crystal; space group; case; theory; remark; result; expt.
sodium peroxide (NaO); Cmce; neutral fluorine interstitial (F_i), supercell size: 32 atoms; MS-PBEl; -; "calculated maximum gap around the Fermi energy 3.257 eV; calculated energy gap between occupied and unoccupied states 0.000 eV"; -
In3Ga2Al2As7; I-4m2; neutral arsenic monovacancy (V_As) (next to 2 Al and 2 In), supercell size: 28 atoms; TASK; -; "calculated maximum gap around the Fermi energy 0.403 eV; calculated energy gap between occupied and unoccupied states 0.000 eV"; -
KVS2O8; R-3; neutral S vacancy, 36-atom cell; hybrid DFT (HSE06); doubtful; calculated maximum gap around the Fermi energy 1.307 eV; -
ordered Hf0.5Zr0.5SnS4; C2/m; -; revTPSS; -; "calculated maximum gap around the Fermi energy 0.460 eV; calculated energy gap between occupied and unoccupied states 0.460 eV"; -
AgAlO2; P63/mmc; Se substituting for Ag, 1 in 8; DFT (r2SCAN); -; "calculated maximum gap around the Fermi energy 1.284 eV; calculated energy gap between occupied and unoccupied states 0.000 eV"; undoped AgAlO2 (β, cristobalite type): band gap 2.83 eV
ZrSSe; P63mc; -; v2-sregTM; -; "calculated maximum gap around the Fermi energy 0.854 eV; calculated energy gap between occupied and unoccupied states 0.854 eV"; ZrSSe (P-3m1): band gap 1.46 eV (single crystal, n-type, approximate)
Cd2GeSe4; I-42m; neutral germanium-on-cadmium antisite (Ge_Cd), supercell size: 35 atoms; DFT-PBEsol; doubtful; calculated maximum gap around the Fermi energy 0.633 eV; -
Mg2Zn4S5Se; Cm; neutral S vacancy (site 5 of 5), 36-atom cell; DFT (r2SCAN); -; "calculated maximum gap around the Fermi energy 2.714 eV; calculated energy gap between occupied and unoccupied states 2.714 eV"; -
MnAlF5; Cmcm; iron incorporated on the manganese sublattice (Fe_Mn), 1 of 6 replaced; DFT-PBEsol; doubtful; calculated maximum gap around the Fermi energy 0.954 eV; -
ZnIn2SiO6; R-3; tin incorporated on the silicon sublattice (Sn_Si), 1 of 4 replaced; DD-RSH-CAM; -; "calculated maximum gap around the Fermi energy 4.137 eV; calculated energy gap between occupied and unoccupied states 4.137 eV"; -
monoclinic zirconium dioxide; -; lutetium incorporated on the zirconium sublattice (Lu_Zr), 12.5% Lu-doped; hybrid DFT (HSE06); -; "calculated maximum gap around the Fermi energy 5.153 eV; calculated energy gap between occupied and unoccupied states 0.000 eV"; undoped ZrO2 (P21/c): band gap 5.5 eV
PbSn2Se2Te; P3m1; antimony incorporated on the tin sublattice (Sb_Sn) (next to 3 Se and 3 Te), 1 of 8 replaced; hybrid DFT (HSE06); -; "calculated maximum gap around the Fermi energy 0.296 eV; calculated energy gap between occupied and unoccupied states 0.000 eV"; -